Task: estimate the PBE0@PBE result for trigonal MgZnO2 [P3m1] ((10-10)-plane biaxial strain: -3%).
Answer: calculated E_gap 5.10 eV
As measured, MgZnO2 (alloy, P63mc) has a band gap of 4.5 eV (film).

Q: What does HSEsol give for orthorhombic Ca2TiSnO6 [Amm2]?
A: The calculated E_gap is 4.32 eV.

Task: estimate the r2SCAN result for a sheet of GeSb2SeTe3.
Answer: calculated E_gap 0.46 eV

Q: What does HSE06@PBE give for a sheet of HfS2?
A: The calculated E_gap is 2.24 eV.

Q: What does AM05 give for RbLiTa2O6 [Fm-3m] (at 2.5 GPa)?
A: The calculated E_gap is 2.08 eV.

Task: estimate the PBE result for tetragonal Co3Cu3Cd2N2 [P-4m2] ((001)-plane biaxial strain: +2.4%).
Answer: calculated E_gap 0.00 eV

Q: What does PBE give for cubic MnRhAuSn [F-43m] (P = 15 GPa)?
A: The calculated E_gap is 0.00 eV.

Q: What does HSE06 give for an ultrathin sheet of InS?
A: The calculated E_gap is 2.59 eV.

Task: estimate the r2SCAN+rVV10 result for tetragonal CdSnO2 [P4/nmm] (at the lattice parameters of MgSnO2).
Answer: calculated E_gap 0.65 eV

Task: estimate the rev-vdW-DF2 result for trigonal MoReSn2S8 [P3m1] (uniaxially strained by -2.4% along [11-20]).
Answer: calculated E_gap 0.00 eV

Task: estimate the HSE06@PBE result for CdZn3Te4 [Amm2] (+2.4% uniaxial strain along [001]).
Answer: calculated E_gap 1.55 eV

Q: What does rSCAN give for tetragonal LiFeP [P4/nmm] (uniaxially strained by +1.5% along [001])?
A: The calculated E_gap is 0.00 eV.

Q: What does HSE03 give for tetragonal BaCaTi2O6 [P4mm] (at the lattice parameters of BaSrTi2O6)?
A: The calculated E_gap is 3.20 eV.

Q: What does PBE0@PBE give for AgInSTe [C2] (I212121 order)?
A: The calculated E_gap is 1.64 eV.

Q: What does HSE06@PBE give for trigonal Ge2As2Te5 [P-3m1]?
A: The calculated E_gap is 0.53 eV.

Q: What does PBE give for cubic Rb3Bi (uniaxially strained by -0.75% along [111])?
A: The calculated E_gap is 0.00 eV.